Calculated properties

[HSE06 hybrid DFT] CoNi [Pmma], at 20 GPa: magnetization M = 1.33 μ_B/atom [observed: Co0.5Ni0.5 (alloy, fcc, Fm-3m) at ambient pressure: saturation moment per atom = 1.173 μB (298 K)]
[GGA-PBEsol] GaIrCaSrO6 [Cm, #8]: magnetization M = 0.17 μ_B/atom
[r2SCAN meta-GGA] NbMo2CrN2 [P4mm], +3% biaxial strain in the (001) plane, other dimensions held (remark: doubtful): magnetization M = 0.41 μ_B/atom
[r2SCAN meta-GGA] Cu9Mn2Sb [P4/mmm, #123], lattice fixed to that of Mn2Ni9Sb: magnetization M = 0.69 μ_B/atom
[GGA-PBEsol] CuFeNiCo [Pmm2, #25], +3% biaxial strain parallel to (001): magnetization M = 1.19 μ_B/atom
[r2SCAN meta-GGA] Co2Ir3Mo [P-6m2, #187]: magnetization M = 0.75 μ_B/atom
[GGA-PBEsol] Fe4WTa [P-3m1, #164] (remark: doubtful): magnetization M = 0.27 μ_B/atom
[r2SCAN+rVV10] CrCu2Cl6 [R3, #146]: magnetization M = 0.44 μ_B/atom
[GGA-PBEsol] Bi4CoFe4 [I4/m, #87], lattice fixed to that of Fe4CoSb4: magnetization M = 1.05 μ_B/atom
[HSE06 hybrid DFT] NiCr5Te8 [P2/m, #10], -1.5% biaxial strain parallel to (001) (remark: doubtful): magnetization M = 1.01 μ_B/atom
[r2SCAN meta-GGA] CrPt4NiP [P4/mmm]: magnetization M = 0.47 μ_B/atom
[GGA-PBEsol] NpB2Ge [R-3m, #166]: magnetization M = 0.90 μ_B/atom
[HSE06 hybrid DFT] CrAs [I4_1md, #109], lattice fixed to that of VAs (remark: doubtful: the run may have ended in a false, metastable or unconverged electronic or spin state): magnetization M = 0.87 μ_B/atom [observed: CrAs (zincblende, F-43m): saturation moment per atom = 1.5 μB (film, 300 K, epitaxial on GaAs(001), field in plane, SQUID magnetometry)]
[LDA (VWN)] Eu2O2S [P-3m1, #164]: magnetization M = 2.40 μ_B/atom
[r2SCAN meta-GGA] NiPdCoFe [P2/m, #10]: magnetization M = 1.45 μ_B/atom [observed: Fe0.25Co0.25Ni0.25Pd0.25 (alloy, Fm-3m): saturation moment per atom = 1.458 μB (50 K, isothermal magnetization curve)]
[GGA-PBEsol] NiCo3Ru2 [Pm, #6], P = 3 GPa: magnetization M = 0.70 μ_B/atom